Computed values

NbLiO2 (P63/mmc)
functional: GGA-PBE
volume per atom: 9.9 Å^3/atom
experiment: volume = 9.66 Å³/atom (diffraction)

HfSiC2 (P3m1)
functional: r²SCAN
volume per atom: 13.1 Å^3/atom

SnGeSe2 (R-3m), +1.2% uniaxial deformation along [11-20]
functional: r²SCAN
volume per atom: 24.8 Å^3/atom

AgCu2Al3 (Fmm2), +1.6% biaxial strain in the (001) plane
functional: EAM (force field)
volume per atom: 16.0 Å^3/atom

AlGaP2 (P-4m2)
functional: RPBE
volume per atom: 21.6 Å^3/atom

Cd2SSe (R3m)
functional: GGA-PBE
volume per atom: 27.7 Å^3/atom

2H-SnS2 (P-3m1), ε_biax = +0.8% in the (0001) plane
functional: PET-OMAD-S+D3(BJ) (machine-learned potential)
volume per atom: 21.1 Å^3/atom

GaAl4InN6 (P3m1)
functional: LDA
volume per atom: 11.1 Å^3/atom